Calculated properties

compound  symmetry  system  measured  functional  remark  result
Ge2SSe  P21/m  sheet, 3 layers  Ge2SSe (alloy, Pnma): ionisation energy 5.6 eV (XPS)  vdW-DF-cx  -  ionization potential 4.8 eV
CdZnSeTe  R3m  (11-20) surface, 6.4 Å film  -  optB88-vdW  -  calculated band gap 1.5 eV
GaIn2Sb3  Imm2, #44  -  -  PET-MAD-S 1.6 (machine-learned potential)  -  volume 33 Å^3/atom
ZnGeAsP  I212121, #24  -  -  SevenNet-l3i5 (machine-learned potential)  -  ΔEf -0.2 eV per atom
wurtzite gallium monoarsenide  P63mc, #186  (10-10) facet, 13.7 Å film  GaAs (F-43m): surface energy 0.73 J/m² (single crystal, (110) face, indentation bend fracture)  SCAN  doubtful: it includes the strain energy of another functional's geometry  E_surf 0.6 J/m²
Heusler SnRh2Mn  -  (1 1 0) facet, 6.6 Å film  -  PBEsol  -  DOS within ~0.2 eV of EF 0.730 states/eV per atom; spin polarisation in the vicinity of the Fermi level 15.57 %; largest on-site spin moment 3.811 μB
CdMgS2  R-3m, #166  -  -  revPBE  -  calculated band gap 1.5 eV
LiRuIn2  Fm-3m  neutral Ru vacancy, 32-atom cell, from the pure elements  -  LDA  doubtful: it includes the strain energy of another functional's geometry  ΔEf -0.1 eV